Computed values

When vanadium [Pm$\bar{3}$n, cubic] (spin-unpolarized) is calculated with r²SCAN, the atomic volume is 13.5 Å³/atom. As measured, V (Im-3m) has a volume of 13.88 Å³/atom (diffraction).
When Gd$_2$PbO$_2$ [I4/mmm, tetragonal] is calculated with r²SCAN, the atomic volume is 21.3 Å³/atom.
We ran r2SCAN+rVV10 on PbGeS$_2$ [P2$_1$/c, monoclinic] and found that its atomic volume is 23.7 Å³/atom.
We ran r²SCAN on CsRh2P2 [I4/mmm] and found that its atomic volume is 22.3 Å³/atom.
When HfTeSe4 [P2/m] is calculated with r2SCAN+rVV10, the atomic volume is 26.8 Å³/atom.
When Sn$_3$Ni$_2$Ho$_3$ [Cmcm, orthorhombic] is calculated with r²SCAN, the atomic volume is 21.6 Å³/atom.
When WTb$_{16}$P$_{15}$ [Im$\bar{3}$m, cubic] is calculated with r²SCAN, the atomic volume is 23.3 Å³/atom.
We ran r²SCAN on CsCl-type CdCa and found that its atomic volume is 27.8 Å³/atom.